Simulation summary

Task: estimate the PBEsol result for SrCaPt2O6 (space group C2/m) (remark: without LO-TO splitting).
Answer: maximum zone-center phonon frequency (no LO-TO splitting) 658 1/cm

Task: estimate the PBEsol result for RuCu3Al4 (space group P4/mmm) (remark: without LO-TO splitting).
Answer: maximum zone-center phonon frequency (no LO-TO splitting) 342 1/cm

Task: estimate the PBEsol result for Cd4MnSe4Te (space group I-4) (remark: without LO-TO splitting).
Answer: maximum zone-center phonon frequency (no LO-TO splitting) 216 1/cm

Q: What does PET-OMat-S (machine-learned potential) give for Cu2SnS2Te (space group Imm2) (remark: without LO-TO splitting)?
A: The maximum zone-center phonon frequency (no LO-TO splitting) is 304 1/cm.

Q: What does PET-OMat-S (machine-learned potential) give for LaRu12 (space group I4/mmm) (remark: without LO-TO splitting)?
A: The maximum zone-center phonon frequency (no LO-TO splitting) is 258 1/cm.

Q: What does SevenNet-l3i5 (machine-learned potential) give for CsRbLa2O4 (space group P-6m2) (remark: without LO-TO splitting)?
A: The maximum zone-center phonon frequency (no LO-TO splitting) is 395 1/cm.

Task: estimate the SevenNet-0 (machine-learned potential) result for LiTiPb2O6 (space group R3) (remark: without LO-TO splitting).
Answer: maximum zone-center phonon frequency (no LO-TO splitting) 603 1/cm

Q: What does PBEsol give for Y2NiZn (space group P4/mmm) (remark: without LO-TO splitting)?
A: The maximum zone-center phonon frequency (no LO-TO splitting) is 178 1/cm.

Q: What does MACE-MPA-0 (machine-learned potential) give for MoPt2Cu (space group I4/mmm) (remark: without LO-TO splitting)?
A: The maximum zone-center phonon frequency (no LO-TO splitting) is 202 1/cm.

Task: estimate the PET-OMat-S (machine-learned potential) result for Co2AuSn (space group P4/mmm) (+2% biaxial strain in the (100) plane) (remark: without LO-TO splitting).
Answer: maximum zone-center phonon frequency (no LO-TO splitting) 212 1/cm

Task: estimate the PBEsol result for TaCu3Al2 (space group P63/mmc) (remark: without LO-TO splitting).
Answer: maximum zone-center phonon frequency (no LO-TO splitting) 344 1/cm

Task: estimate the HSE06 result for FeCo2Zn (space group Fm-3m) (remark: without LO-TO splitting).
Answer: maximum zone-center phonon frequency (no LO-TO splitting) 250 1/cm

Task: estimate the HSE06 result for HfPo (space group P63/mmc) (remark: without LO-TO splitting).
Answer: maximum zone-center phonon frequency (no LO-TO splitting) 141 1/cm

Task: estimate the r2SCAN result for Pt4Mn3Fe (space group I4/mmm) (remark: not the ground state; without LO-TO splitting).
Answer: maximum zone-center phonon frequency (no LO-TO splitting) 253 1/cm

Task: estimate the PET-MAD-S 1.6+D3(BJ) (machine-learned potential) result for H3CdSI3 (space group P1) (remark: without LO-TO splitting).
Answer: maximum zone-center phonon frequency (no LO-TO splitting) 2296 1/cm

Task: estimate the PBEsol result for Y3Si2C2 (space group I4/mmm) (remark: without LO-TO splitting).
Answer: maximum zone-center phonon frequency (no LO-TO splitting) 801 1/cm

Q: What does WC give for Mg3BN3 (space group P4/mmm) (remark: without LO-TO splitting)?
A: The maximum zone-center phonon frequency (no LO-TO splitting) is 1736 1/cm.

Task: estimate the SG4 result for Cs2CeBr6 (space group P-3m1) (remark: without LO-TO splitting).
Answer: maximum zone-center phonon frequency (no LO-TO splitting) 197 1/cm

Q: What does PBEsol give for InAl3P2Sb2 (space group Cmm2) (remark: without LO-TO splitting)?
A: The maximum zone-center phonon frequency (no LO-TO splitting) is 376 1/cm.

Q: What does HSE06+D3 give for CBrN (space group P4/nmm) (at 0.5 GPa) (remark: without LO-TO splitting)?
A: The maximum zone-center phonon frequency (no LO-TO splitting) is 2331 1/cm.
In the lab, CBrN (Pmmn) at ambient pressure shows a highest zone-centre phonon of 2190 cm⁻¹ (polycrystal, 78 K, Raman).

Task: estimate the PET-OMat-S (machine-learned potential) result for WRh2Al3 (space group P4/mmm) (remark: without LO-TO splitting).
Answer: maximum zone-center phonon frequency (no LO-TO splitting) 381 1/cm

Task: estimate the PET-OMat-S (machine-learned potential) result for Ru3Zn2Sn (space group P-3m1) (remark: without LO-TO splitting).
Answer: maximum zone-center phonon frequency (no LO-TO splitting) 228 1/cm

Task: estimate the r2SCAN+rVV10 result for PbMgSe2 (space group Pmmn) (remark: without LO-TO splitting).
Answer: maximum zone-center phonon frequency (no LO-TO splitting) 337 1/cm

Q: What does PBEsol give for Mn2Ru3Pt2Ni3 (space group P4/mmm) (remark: without LO-TO splitting)?
A: The maximum zone-center phonon frequency (no LO-TO splitting) is 269 1/cm.